Relaxed structures from a DFT study of Pd on Zn's site in ZnTe (F-43m)

They can include metastable forms and reference structures, such as a clean host or a free molecule. Learned potentials proposed many of the starting structures, and made any amorphous part.

A periodic cell (PdTe27Zn26, charge -1, net moment 1 μB), relaxed in DD-RSH-CAM:
54
Lattice="9.1221 0 -9.1221 0 9.1221 -9.1221 9.1221 9.1221 0" pbc="T T T"
Zn 12.147 12.164 -18.2
Te 16.793 16.68 -16.778
Te 10.663 10.658 -16.697
Te 13.69 13.695 -16.726
Zn 15.274 18.199 -15.266
Zn 12.152 9.164 -15.216
Zn 9.165 12.168 -15.218
Zn 15.197 12.172 -15.196
Zn 12.179 15.22 -15.196
Te 10.654 7.592 -13.695
Te 7.608 10.632 -13.711
Te 13.686 10.633 -13.686
Te 10.65 13.692 -13.684
Te 16.721 13.698 -13.69
Te 13.687 16.762 -13.687
Zn 6.073 6.1 -12.173
Zn 12.168 6.09 -12.156
Zn 9.13 9.123 -12.181
Zn 15.221 9.16 -12.155
Zn 6.075 12.129 -12.17
Zn 12.177 12.172 -12.173
Zn 18.209 12.173 -12.154
Zn 9.134 15.198 -12.151
Zn 12.103 18.199 -12.103
Te 16.704 10.662 -10.68
Te 7.593 13.651 -10.655
Te 10.649 4.551 -10.647
Te 7.604 7.607 -10.643
Te 13.706 7.593 -10.646
Te 4.532 10.632 -10.641
Te 10.652 10.632 -10.648
Te 13.681 13.697 -10.645
Te 10.584 16.678 -10.592
Zn 15.224 12.165 -9.169
Pd 9.124 0.036 -9.13
Zn 9.124 6.076 -9.123
Zn 6.063 9.123 -9.119
Zn 12.19 9.122 -9.126
Zn 9.129 12.163 -9.12
Zn 6.108 15.205 -9.111
Zn 12.148 15.205 -9.13
Te 7.599 4.55 -7.603
Te 4.548 7.592 -7.596
Te 10.646 7.605 -7.606
Te 7.599 10.631 -7.598
Te 13.72 10.63 -7.608
Te 10.662 13.653 -7.588
Zn 6.088 6.088 -6.087
Zn 9.125 9.122 -6.063
Zn 12.181 12.128 -6.073
Zn 9.123 15.202 -6.094
Te 4.565 4.548 -4.561
Te 7.6 7.591 -4.551
Te 10.643 10.633 -4.535

A periodic cell (PdTe27Zn26, charge -2), relaxed in DD-RSH-CAM:
54
Lattice="9.1221 0 -9.1221 0 9.1221 -9.1221 9.1221 9.1221 0" pbc="T T T"
Zn 12.115 12.117 -18.17
Zn 15.227 15.23 -18.17
Te 10.605 10.602 -16.74
Te 13.669 13.665 -16.726
Te 16.732 16.733 -16.731
Zn 12.121 9.183 -15.232
Zn 9.178 12.121 -15.232
Zn 15.181 12.171 -15.18
Zn 12.164 15.184 -15.191
Zn 18.174 15.231 -15.225
Zn 15.224 18.18 -15.223
Te 10.634 7.589 -13.695
Te 7.584 10.637 -13.692
Te 13.676 10.617 -13.678
Te 10.628 13.668 -13.683
Te 16.725 13.668 -13.669
Te 13.674 16.709 -13.674
Zn 9.117 9.123 -12.179
Zn 12.173 12.169 -12.174
Zn 15.195 15.188 -12.162
Zn 12.144 6.095 -12.141
Zn 15.232 9.183 -12.12
Zn 18.173 12.119 -12.114
Zn 6.082 12.158 -12.143
Zn 9.185 15.231 -12.124
Zn 12.124 18.174 -12.121
Te 10.638 4.53 -10.639
Te 7.597 7.594 -10.633
Te 13.696 7.59 -10.633
Te 4.535 10.635 -10.642
Te 10.638 10.636 -10.637
Te 16.739 10.604 -10.607
Te 7.593 13.696 -10.637
Te 13.681 13.671 -10.631
Te 10.609 16.739 -10.61
Zn 15.232 12.124 -9.177
Zn 12.126 15.233 -9.183
Pd 9.109 0.007 -9.105
Zn 9.116 6.052 -9.113
Zn 6.052 9.123 -9.113
Zn 12.181 9.123 -9.113
Zn 9.117 12.185 -9.113
Te 7.589 4.532 -7.591
Te 4.534 7.588 -7.597
Te 10.635 7.593 -7.595
Te 7.595 10.636 -7.592
Te 13.692 10.639 -7.585
Te 10.64 13.696 -7.592
Zn 6.088 6.096 -6.084
Zn 12.148 12.16 -6.078
Zn 9.117 9.122 -6.048
Te 4.555 4.561 -4.552
Te 7.597 7.59 -4.532
Te 10.644 10.637 -4.534

A periodic cell (PdTe27Zn26), relaxed in DD-RSH-CAM:
54
Lattice="9.1221 0 -9.1221 0 9.1221 -9.1221 9.1221 9.1221 0" pbc="T T T"
Te 16.893 16.624 -16.799
Te 10.613 10.663 -16.688
Te 13.696 13.722 -16.716
Zn 6.191 9.124 -15.291
Zn 12.139 9.179 -15.205
Zn 15.192 12.173 -15.202
Te 10.672 7.598 -13.673
Te 7.63 10.636 -13.702
Te 13.681 10.655 -13.684
Te 10.674 13.722 -13.671
Te 16.689 13.725 -13.697
Te 13.681 16.803 -13.683
Zn 9.094 3.104 -12.177
Zn 6.064 6.133 -12.166
Zn 9.135 9.118 -12.167
Zn 15.225 9.177 -12.161
Zn 6.044 12.099 -12.179
Zn 12.173 12.173 -12.163
Te 13.718 7.608 -10.65
Te 16.747 10.671 -10.688
Te 7.575 13.603 -10.664
Te 13.667 13.724 -10.65
Te 10.646 4.569 -10.64
Te 7.602 7.615 -10.637
Te 4.513 10.624 -10.606
Te 10.655 10.636 -10.649
Te 10.474 16.626 -10.562
Zn 6.109 3.071 -9.168
Zn 6.112 15.192 -9.158
Zn 12.134 3.067 -9.071
Zn 3.013 6.072 -9.076
Zn 9.123 6.091 -9.121
Zn 6.068 9.117 -9.107
Zn 12.179 9.116 -9.133
Pd 18.235 9.124 -9.129
Zn 9.124 12.14 -9.12
Te 7.599 4.569 -7.603
Te 4.53 7.609 -7.59
Te 10.642 7.615 -7.606
Te 7.59 10.636 -7.593
Te 13.732 10.623 -7.637
Te 10.672 13.601 -7.576
Zn 3.083 2.975 -6.059
Zn 9.153 3.097 -6.069
Zn 6.064 6.085 -6.09
Zn 12.179 6.129 -6.076
Zn 9.112 9.118 -6.074
Zn 0.08 6.032 -6.044
Te 4.562 4.541 -4.559
Te 7.575 7.598 -4.567
Te 10.615 10.636 -4.539
Zn 9.048 6.031 -3.073
Zn 3.062 6.085 -3.026
Zn 12.056 9.125 -2.949

A periodic cell (PdTe27Zn26), relaxed in DD-RSH-CAM:
54
Lattice="9.1221 0 -9.1221 0 9.1221 -9.1221 9.1221 9.1221 0" pbc="T T T"
Zn 12.147 12.129 -18.185
Zn 15.251 15.256 -18.229
Te 16.793 16.801 -16.751
Te 13.696 13.71 -16.734
Te 10.727 10.568 -16.602
Zn 9.149 6.125 -15.208
Zn 6.105 9.145 -15.193
Zn 9.153 12.144 -15.185
Zn 15.215 12.2 -15.214
Te 7.609 10.645 -13.654
Te 13.686 10.695 -13.68
Te 10.64 13.71 -13.669
Te 16.733 13.709 -13.691
Te 13.686 16.733 -13.682
Te 10.667 7.573 -13.63
Zn 6.085 6.092 -12.155
Zn 9.135 9.122 -12.145
Zn 6.073 12.162 -12.136
Zn 12.157 12.199 -12.145
Te 16.64 10.55 -10.759
Te 10.618 4.494 -10.613
Te 7.601 7.602 -10.63
Te 13.676 7.574 -10.65
Te 4.541 10.635 -10.633
Te 10.655 10.644 -10.634
Te 7.602 13.693 -10.636
Te 13.679 13.705 -10.626
Te 10.572 16.791 -10.624
Zn 15.228 12.121 -9.168
Pd 9.13 0.189 -9.126
Zn 9.124 6.077 -9.12
Zn 6.063 9.121 -9.115
Zn 12.182 9.12 -9.127
Zn 9.12 12.162 -9.122
Zn 12.117 15.254 -9.135
Te 7.626 4.495 -7.628
Te 4.56 7.578 -7.596
Te 10.644 7.601 -7.611
Te 7.587 10.643 -7.609
Te 13.698 10.635 -7.608
Te 10.635 13.694 -7.611
Zn 6.079 6.017 -6.129
Zn 12.165 6.094 -6.084
Zn 9.108 9.121 -6.096
Zn 12.166 12.166 -6.105
Zn 3.112 9.082 -5.988
Te 4.559 4.536 -4.562
Te 7.572 7.568 -4.618
Te 10.633 10.641 -4.589
Zn 6.008 9.07 -3.134
Zn 3.035 6.016 -2.997
Zn 9.093 6.119 -3.039
Zn 12.143 9.141 -3.048
Zn 9.098 12.136 -3.047

A periodic cell (PdTe27Zn26, charge +1, net moment 1 μB), relaxed in DD-RSH-CAM:
54
Lattice="9.1221 0 -9.1221 0 9.1221 -9.1221 9.1221 9.1221 0" pbc="T T T"
Zn 12.152 12.143 -18.217
Te 16.775 16.767 -16.795
Te 10.705 10.552 -16.651
Te 13.685 13.695 -16.735
Zn 9.131 6.113 -15.219
Zn 9.149 12.147 -15.206
Te 10.643 7.575 -13.666
Te 7.614 10.63 -13.681
Te 13.671 10.668 -13.694
Te 10.636 13.696 -13.679
Te 16.716 13.693 -13.7
Te 13.674 16.738 -13.691
Zn 6.077 6.096 -12.164
Zn 9.125 9.112 -12.156
Zn 18.208 12.139 -12.172
Zn 12.148 12.173 -12.16
Te 13.649 7.569 -10.662
Te 16.638 10.532 -10.733
Te 10.619 4.496 -10.638
Te 7.604 7.584 -10.64
Te 4.559 10.629 -10.628
Te 10.633 10.637 -10.646
Te 7.595 13.676 -10.649
Te 13.667 13.692 -10.645
Te 10.565 16.765 -10.597
Zn 15.2 12.135 -9.155
Pd 9.112 0.128 -9.134
Zn 3.017 6.115 -9.11
Zn 9.112 6.053 -9.131
Zn 6.086 9.112 -9.119
Zn 12.141 9.104 -9.141
Zn 9.115 12.166 -9.128
Te 7.606 4.496 -7.622
Te 4.574 7.576 -7.601
Te 10.623 7.579 -7.62
Te 7.595 10.636 -7.612
Te 13.664 10.622 -7.629
Te 10.631 13.678 -7.61
Zn 6.093 0.05 -6.103
Zn 6.083 6.031 -6.106
Zn 12.153 6.095 -6.093
Zn 9.102 9.105 -6.103
Zn 6.08 12.172 -6.098
Zn 12.151 12.16 -6.094
Zn 3.09 9.083 -6.029
Te 4.551 4.526 -4.568
Te 7.58 7.567 -4.598
Te 10.614 10.624 -4.582
Zn 6.003 9.074 -3.12
Zn 3.016 0.051 -3.03
Zn 6.078 3.039 -3.041
Zn 3.016 6.031 -3.035
Zn 9.096 6.107 -3.042
Zn 6.086 6.11 -0.026

A periodic cell (PdTe27Zn26, charge -1, net moment 1 μB), relaxed in HSE06:
54
Lattice="9.1221 0 -9.1221 0 9.1221 -9.1221 9.1221 9.1221 0" pbc="T T T"
Zn 12.154 12.158 -18.202
Zn 15.215 15.203 -18.217
Te 10.682 10.643 -16.704
Te 13.681 13.682 -16.716
Te 16.769 16.648 -16.74
Zn 12.156 9.16 -15.203
Zn 9.179 12.152 -15.217
Zn 15.194 12.166 -15.191
Zn 12.166 15.201 -15.192
Zn 18.23 15.193 -15.188
Zn 15.254 18.191 -15.239
Te 10.647 7.59 -13.685
Te 7.611 10.629 -13.705
Te 13.682 10.632 -13.676
Te 10.642 13.689 -13.664
Te 16.713 13.682 -13.676
Te 13.673 16.731 -13.667
Zn 12.165 6.089 -12.154
Zn 9.126 9.124 -12.17
Zn 15.222 9.148 -12.166
Zn 12.179 12.173 -12.159
Zn 18.222 12.162 -12.174
Zn 15.193 15.197 -12.151
Te 16.729 10.642 -10.711
Te 7.587 13.671 -10.659
Te 10.65 4.537 -10.649
Te 7.603 7.593 -10.638
Te 13.706 7.591 -10.643
Te 4.548 10.641 -10.649
Te 10.644 10.637 -10.64
Te 13.671 13.688 -10.621
Te 10.562 16.745 -10.595
Zn 15.249 12.132 -9.184
Pd 9.078 0.048 -9.082
Zn 9.128 6.06 -9.127
Zn 6.066 9.125 -9.125
Zn 12.182 9.119 -9.128
Zn 9.12 12.18 -9.127
Zn 12.122 15.241 -9.148
Te 7.612 4.524 -7.611
Te 4.545 7.595 -7.605
Te 10.646 7.588 -7.608
Te 7.596 10.64 -7.608
Te 13.727 10.616 -7.621
Te 10.65 13.674 -7.598
Zn 6.086 6.074 -6.118
Zn 9.12 9.121 -6.086
Zn 12.188 12.152 -6.114
Te 4.561 4.557 -4.576
Te 7.594 7.585 -4.579
Te 10.647 10.643 -4.58
Zn 6.083 3.031 -3.058
Zn 9.129 6.103 -3.03
Zn 12.11 9.114 -3.007

A periodic cell (PdTe27Zn26, charge -1, net moment 1 μB), relaxed in DD-RSH-CAM:
54
Lattice="9.1221 0 -9.1221 0 9.1221 -9.1221 9.1221 9.1221 0" pbc="T T T"
Zn 12.157 12.157 -18.211
Zn 15.212 15.202 -18.22
Te 10.695 10.648 -16.698
Te 13.68 13.681 -16.718
Te 16.761 16.64 -16.73
Zn 12.161 9.152 -15.198
Zn 9.178 12.15 -15.215
Zn 15.194 12.166 -15.193
Zn 12.167 15.2 -15.191
Zn 18.232 15.189 -15.183
Zn 15.251 18.185 -15.236
Te 10.646 7.591 -13.682
Te 7.608 10.629 -13.706
Te 13.684 10.633 -13.673
Te 10.64 13.69 -13.661
Te 16.712 13.679 -13.673
Te 13.671 16.732 -13.663
Zn 12.165 6.087 -12.155
Zn 9.124 9.125 -12.169
Zn 12.179 12.175 -12.158
Zn 15.191 15.196 -12.15
Te 4.549 10.641 -10.654
Te 16.731 10.64 -10.721
Te 7.589 13.675 -10.659
Te 10.65 4.539 -10.649
Te 7.603 7.594 -10.637
Te 13.704 7.591 -10.643
Te 10.644 10.638 -10.638
Te 13.672 13.688 -10.615
Te 10.554 16.762 -10.592
Zn 15.253 12.124 -9.188
Zn 12.116 15.248 -9.158
Pd 9.07 0.058 -9.065
Zn 9.127 6.06 -9.126
Zn 6.065 9.126 -9.126
Zn 12.182 9.12 -9.126
Zn 9.12 12.18 -9.127
Te 7.612 4.52 -7.612
Te 4.544 7.594 -7.608
Te 10.647 7.588 -7.607
Te 7.596 10.641 -7.608
Te 13.73 10.616 -7.618
Te 10.65 13.68 -7.602
Zn 6.084 6.069 -6.123
Zn 9.121 9.121 -6.085
Zn 12.189 12.157 -6.121
Te 4.56 4.558 -4.575
Te 7.592 7.581 -4.585
Te 10.654 10.645 -4.587
Zn 6.085 3.032 -3.058
Zn 9.11 12.16 -3.057
Zn 9.131 6.109 -3.029
Zn 6.099 9.139 -3.048
Zn 12.108 9.11 -3.008

A periodic cell (PdTe27Zn26, charge -1, atomic moments summing to 0.8 μB), relaxed in r2SCAN+rVV10:
54
Lattice="9.1221 0 -9.1221 0 9.1221 -9.1221 9.1221 9.1221 0" pbc="T T T"
Zn 12.124 12.148 -18.178
Zn 15.234 15.228 -18.21
Te 16.792 16.717 -16.768
Te 10.64 10.644 -16.677
Te 13.688 13.689 -16.731
Zn 9.11 6.097 -15.206
Zn 6.135 9.109 -15.241
Zn 12.139 9.165 -15.198
Zn 9.154 12.167 -15.203
Zn 15.186 12.173 -15.199
Zn 12.167 15.199 -15.208
Te 10.643 7.589 -13.675
Te 7.599 10.642 -13.681
Te 13.681 10.634 -13.684
Te 10.642 13.691 -13.682
Te 16.716 13.688 -13.693
Te 13.682 16.733 -13.691
Zn 9.122 9.126 -12.164
Zn 15.216 9.164 -12.156
Zn 12.173 12.174 -12.175
Zn 9.131 15.205 -12.163
Zn 15.199 15.206 -12.17
Zn 12.158 6.082 -12.13
Zn 18.191 12.158 -12.145
Zn 12.107 18.207 -12.116
Te 16.7 10.636 -10.661
Te 13.679 13.691 -10.651
Te 10.63 4.531 -10.634
Te 7.594 7.596 -10.64
Te 13.699 7.593 -10.638
Te 4.518 10.624 -10.624
Te 10.643 10.642 -10.645
Te 7.581 13.667 -10.65
Te 10.586 16.668 -10.608
Zn 15.22 12.161 -9.172
Zn 9.116 6.071 -9.12
Zn 6.059 9.122 -9.113
Zn 12.177 9.127 -9.124
Zn 9.12 12.178 -9.119
Zn 12.144 15.204 -9.14
Te 7.594 4.541 -7.605
Te 4.529 7.595 -7.602
Te 10.64 7.596 -7.609
Te 7.594 10.64 -7.605
Te 13.698 10.638 -7.607
Te 10.651 13.662 -7.583
Zn 3.046 3.027 -6.069
Zn 6.082 6.095 -6.095
Zn 9.118 9.126 -6.077
Te 4.555 4.562 -4.558
Te 7.596 7.594 -4.562
Te 10.628 10.632 -4.544
Zn 6.053 3.033 -3.023
Pd 0.032 0.048 -0.019
